Calculated properties

Measurements on ZnTe (F-43m) find a band gap of 2.25 eV (zinc blende). With GW (G₀W₀@PBEsol), we obtain for zinc-blende ZnTe a calculated VBM–CBM gap of 2.24 eV.

Calculations on Al2GaNP2 (P3m1) (at 1.5 gigapascals) with revPBE+D3(BJ) yield a calculated VBM–CBM gap of 0.00 eV.

Calculations on HfTa2C2Si (P-3m1) (at 5 gigapascals) with r²SCAN yield a change in cell volume of -2.150 %.

In experiments on unstrained VC (Fm-3m), the volume is 9.14 Å³/atom (diffraction). With GGA-PBE, we obtain for B1 vanadium carbide (-0.8% (001) biaxial strain) a V/N of 8.9 Å^3/atom.